{"formula": "Ta2Nb2CN", "sg": "P3m1", "case": "+2% biaxial strain in the (0001) plane", "xc": "DFT-r2SCAN", "lowest q = 0 optical phonon frequency ν_opt (minus sign if imaginary) [cm⁻¹]": 69.55}
{"formula": "SnPb4Ge5", "sg": "R3m", "xc": "DFT-HSE06", "electronic DOS in a window of about ±0.2 eV centered on the Fermi energy [states/eV per atom]": 0.086}
{"formula": "Pt2SiSnZr2", "sg": "R3m, no. 160", "xc": "DFT-r2SCAN", "calculated density [g/cm3]": 9.793, "⟨dNN⟩ [Å]": 2.640, "cell length a [Å]": 4.414, "unit cell dimension c [Å]": 21.68, "mean bond length between the Sn site and its 4 nearest neighbours [Å]": 2.745}
{"formula": "AsInSSn", "sg": "R3m, no. 160", "xc": "DFT-r2SCAN", "calculated density [g/cm3]": 5.133, "⟨dNN⟩ [Å]": 2.646, "cell length a [Å]": 4.661, "unit cell dimension c [Å]": 17.57, "mean bond length between the As site and its 4 nearest neighbours [Å]": 2.745}
{"formula": "Cd3S2Se4Zn3", "sg": "P3m1, no. 156", "case": "-1.6% uniaxial strain parallel to [1-100]", "xc": "DFT-PBEsol", "cell volume per atom [A^3/atom]": 23.9}
{"formula": "Cd3Se4Zn", "sg": "R3m, no. 160", "xc": "SevenNet-0 (machine-learned potential)", "ΔEf [eV/atom]": -0.64}
{"formula": "MnSe2", "sg": "P63/mmc, no. 194", "case": "using the VSe2 cell parameters", "xc": "rVV10", "remark": "without LO-TO splitting", "maximum zone-center phonon frequency (no LO-TO splitting) [cm⁻¹]": 262}
{"formula": "BaBiO6SrV", "sg": "R3, no. 146", "xc": "LC-ωPBE", "remark": "doubtful: the cell is unstable against strain in DFT", "elastic constant C11 [GPa]": 147.1, "elastic constant C12 [GPa]": 76.97, "elastic constant C13 [GPa]": 38.84, "elastic constant C33 [GPa]": 76.64, "elastic constant C44 [GPa]": 6.49}
{"formula": "tetragonal S2Si", "sg": "I-42d, no. 122", "case": "(001) biaxial strain, ε = -0.8%", "experimental value": "unstrained S2Si (I-42d): volume 21.34 Å³/atom (diffraction)", "xc": "DFT-r2SCAN", "cell volume per atom [A^3/atom]": 22.1}
{"formula": "Fe3Rh", "sg": "Pm-3m, no. 221", "xc": "DFT-r2SCAN", "remark": "not the ground state", "ΔEf [eV/atom]": -0.01}
{"formula": "Pb2CdS2Se", "sg": "Cm", "case": "+3% biaxial strain in the (001) plane", "xc": "DFT-PBEsol", "cell volume per atom [A^3/atom]": 26.3}
{"formula": "Al3AsInP2Sb", "sg": "Cm, no. 8", "xc": "DFT-r2SCAN", "ΔEf [eV/atom]": -0.48}
{"formula": "AsSc2Te", "sg": "P63/mmc, no. 194", "case": "(0001) biaxial strain, ε = -1%", "xc": "DFT-r2SCAN", "electronic DOS in a window of about ±0.2 eV centered on the Fermi energy [states/eV per atom]": 0.517, "elastic strain energy [meV/atom]": 2.012, "⟨σ∥⟩ (tension positive) [GPa]": -1.458}
{"formula": "GaIn3P2Sb2", "sg": "R3m, no. 160", "case": "(0001) biaxial strain, ε = +1.2%", "xc": "AM05", "computed VBM–CBM gap [eV]": 0.00}
{"formula": "Cu6S4Se4SnTe", "sg": "Imm2, no. 44", "xc": "DFT-HSE06", "remark": "doubtful", "computed VBM–CBM gap [eV]": 0.46}
{"formula": "N6TiVZr4", "sg": "P3m1, no. 156", "xc": "DFT-PBEsol", "ΔEf [eV/atom]": -1.75}
{"formula": "AsBaCu", "sg": "P-6m2, no. 187", "case": "using the BaPdAs cell parameters", "xc": "PET-OMat-S (machine-learned potential)", "remark": "without LO-TO splitting", "maximum zone-center phonon frequency (no LO-TO splitting) [cm⁻¹]": 152}
{"formula": "LiSSeY", "sg": "R3m, no. 160", "xc": "DFT-PBEsol", "computed min. direct gap [eV]": 2.656}
{"formula": "FInMoO4", "sg": "C2/m, no. 12", "case": "P = 1.5 GPa", "xc": "DFT-r2SCAN", "cell volume per atom [A^3/atom]": 15.6}
{"formula": "Ge2O6Sn", "sg": "P-31m, no. 162", "xc": "DFT-PBEsol", "static relative permittivity": 13.5}
{"formula": "LiAlTe2", "sg": "I-42d", "xc": "optB88-vdW", "computed VBM–CBM gap [eV]": 2.47}
{"formula": "InTi2", "sg": "P63/mmc, no. 194", "xc": "DFT-HSE06", "remark": "without LO-TO splitting", "maximum zone-center phonon frequency (no LO-TO splitting) [cm⁻¹]": 282}
{"formula": "Pt2CuB", "sg": "Imma", "xc": "MS-PBEl", "electronic DOS in a window of about ±0.4 eV centered on the Fermi energy [states/eV per atom]": 0.355}
{"formula": "Au2Cu", "sg": "I4/mmm, no. 139", "xc": "DFT-r2SCAN", "electronic DOS in a window of about ±0.2 eV centered on the Fermi energy [states/eV per atom]": 0.282, "⟨vF⟩ [10⁵ m/s]": 11.25, "isotropic shear modulus μ (Hill approximation) [GPa]": 25.57, "Young's modulus E in the Hill approximation [GPa]": 72.71, "ν (Hill average)": 0.422, "longitudinal acoustic velocity (polycrystalline average) [km/s]": 3.409}
{"formula": "Al3CuNiPt", "sg": "P4mm, no. 99", "xc": "MACE-MPA-0 (machine-learned potential)", "isotropic shear modulus μ (Hill approximation) [GPa]": 43.63, "Young's modulus E in the Hill approximation [GPa]": 120.3, "elastic constant C11 [GPa]": 190.5, "elastic constant C12 [GPa]": 149.1, "elastic constant C13 [GPa]": 157.9, "elastic constant C33 [GPa]": 179.4}
{"formula": "Ca2PtO4", "sg": "Cmmm", "xc": "MACE-MPA-0 (machine-learned potential)", "remark": "without LO-TO splitting", "maximum zone-center phonon frequency (no LO-TO splitting) [cm⁻¹]": 521}
{"formula": "BaFSe2Y", "sg": "P4/mmm, no. 123", "xc": "BEEF-vdW", "lowest q = 0 optical phonon frequency ν_opt (minus sign if imaginary) [cm⁻¹]": 45.36}
{"formula": "In2LiNaSe4", "sg": "I-4, no. 82", "xc": "TASK", "harmonic mean of the directional hole effective masses [m_e]": 0.754}
{"formula": "HfZr5C", "sg": "Cm", "xc": "PET-MAD-S 1.6 (machine-learned potential)", "S-wave velocity of the polycrystalline material [km/s]": 2.684, "Debye temperature from elastic wave velocities [K]": 321.2}
{"formula": "CaFeBiHfO6", "sg": "R3", "xc": "PBEsol+SOC", "remark": "not the ground state", "maximum site-projected spin moment [Bohr magnetons]": 3.929, "magnitude of the largest atomic orbital magnetic moment [Bohr magnetons]": 0.023}
{"formula": "HgNi", "sg": "Pm-3m, no. 221", "case": "(001) biaxial strain, ε = -2.25%", "xc": "rev-vdW-DF2", "lowest q = 0 optical phonon frequency ν_opt (minus sign if imaginary) [cm⁻¹]": 169.7}
{"formula": "Cu2Lu2S2SeTe", "sg": "Cm, no. 8", "xc": "MACE-MPA-0 (machine-learned potential)", "remark": "without LO-TO splitting", "maximum zone-center phonon frequency (no LO-TO splitting) [cm⁻¹]": 258}